1. ScMnBi2O6 (C2/c): HSE06 computed minimum direct energy gap 3.41 eV
2. ordered In0.75Ga0.25P (P-43m): r²SCAN magnetic moment 0.00 Bohr magnetons per atom
3. In4AsP3 (I-42m), (102) surface: r2SCAN+rVV10 specific surface energy 0.81 J/m2
4. Zn3SeS2 (Cc): r2SCANh magnetic moment 0.00 Bohr magnetons per atom
5. Ba5O13As3 (P63/m): HSE06, on the structure from r2SCAN electronic dielectric constant 2.86
6. GaCd2AgO4 (I-4): HSE06 formation energy from the elements -1.11 eV atom⁻¹
7. Hf2Sn (Pnma): r2SCAN+rVV10 volume 21.3 Å³ per atom
8. InNi2Tb2 (Cmmm): r²SCAN formation energy from the elements -0.56 eV atom⁻¹
9. FeDyO3 (Pm-3m), (3 1 0) surface plane: r2SCAN+U (remark: perhaps lowered by a distortion) specific surface energy 0.37 J/m2
10. Ni2GeO4 (Fd-3m): Boltzmann equation in r2SCAN+U mean relative phonon linewidth at 300 K (r2SCAN+U) 0.9 %
11. FeO (C2/c), gap: own, wavelength: 633, thickness: 200: r2SCAN+U with independent particles and r2SCAN+U's gap, where absorption reaches 1 per μm (remark: 1.23 eV above the gap) photon energy at which the absorption coefficient reaches 1 μm⁻¹ 3.02 eV
12. KBaCu2Te4 (I4mm), wavelength: 633, thickness: 10: PBEsol, for the best-conducting or the mean polarisation lowest plasmon energy for the electric field along the most conductive direction or averaged over directions 1.91 eV
13. Lu2EuO4 (Pnma): r²SCAN ρ 9.77 g/cm3, decomposition energy (negative if stable) -1 meV atom⁻¹, cohesive energy (E_coh) 6.80 eV atom⁻¹
14. Be2MgN2 (P-3m1): r2SCANh static k value 11.3
15. AlCdCuS3 (C222), carriers: holes: HSE06 with spin-orbit coupling where it matters, averaged at 300 K, over all directions avg. mh* at the HSE06 level 1.86 mₑ
16. ZnCN2 (I-42d): HSE06+D3 volume 13.0 Å³ per atom; vs experimental value: volume = 13.16 Å³/atom (293 K, diffraction)
17. ordered Mg2Ge0.5Si0.5 (R-3m), temperature: 300, mass of: Ge, mass: 28.1: Boltzmann equation in the hybrid HSE06, with Ge's mass set to 28.1 direction-averaged lattice thermal conductivity κ_lat at 300 K from the HSE06 phonon BTE with one element's atomic mass altered 10.43 W/(m K), κL along the highest-κL direction with one element's mass modified (BTE, HSE06, 300 K) 10.48 W/(m K), lattice thermal conductivity along the least conductive direction at 300 K (BTE, HSE06, atomic mass of one element changed) 10.41 W/(m K), ratio of maximum to minimum directional lattice thermal conductivity at 300 K from the Boltzmann transport equation with HSE06 and a modified atomic mass for one element 1.01, average isotopically pure lattice thermal conductivity at 300 K (BTE, HSE06, atomic mass of one element changed) 11.11 W/(m K), average fractional linewidth Γ/ω at T = 300 K from the HSE06 phonon BTE with a fictitious mass for one atomic species 1.62 %
18. ordered Mg0.2Hg0.8Se (I-4): r2SCAN+rVV10 formation energy from the elements -0.46 eV atom⁻¹
19. Ga4Co5Mn (R-3m), double counting: fixed, bands: r2scan, kelvin: 600: r2SCAN+DMFT at 600 K with a fixed double counting change in resistivity ρ on lowering the assumed scattering rate from Γ to Γ/10 36 %, κe(600 K) from paramagnetic DMFT 10.0 W/(m K)
20. InNaSe2 (R-3m): derived from AMSET without the carriers' screening of phonons (r2SCAN's bands fitted to HSE06's, with spin-orbit coupling), and from the phonons' Boltzmann equation (r2SCAN+rVV10) ZT_max (n-type, T = 600 K, κph scaled from 300 K) 0.36
21. KBrF4 (I4/mcm), (1 0 2) surface plane: r2SCAN+rVV10 specific surface energy 0.32 J/m2
22. Y2W2O7 (I41/a): r2SCAN+U (remark: without LO-TO splitting) maximum zone-center phonon frequency (no LO-TO splitting) 763 cm-1
23. stannite Cu2CdSiTe4 (I-42m): Boltzmann equation in r2SCAN off-diagonal share of the lattice thermal conductivity at 300 K from r2SCAN Boltzmann transport 2.00 %, max/min LTC anisotropy at 300 K (DFT-r2SCAN + BTE) 1.29, r2SCAN BTE phonon thermal conductivity κph in the direction of poorest heat conduction at 300 K 4.11 W/(m K), r2SCAN Boltzmann-equation mean phonon linewidth relative to frequency at 300 K 1.50 %, isotropic average of the lattice thermal conductivity at 300 K at the r2SCAN level 4.9 W/(m K)
24. AlSiTe3 (P-31m): r2SCAN with independent particles and HSE06's gap, at long wavelengths Δn(ω→0) in the IPA 0.468, zero-frequency IPA refractive index n(0) 3.24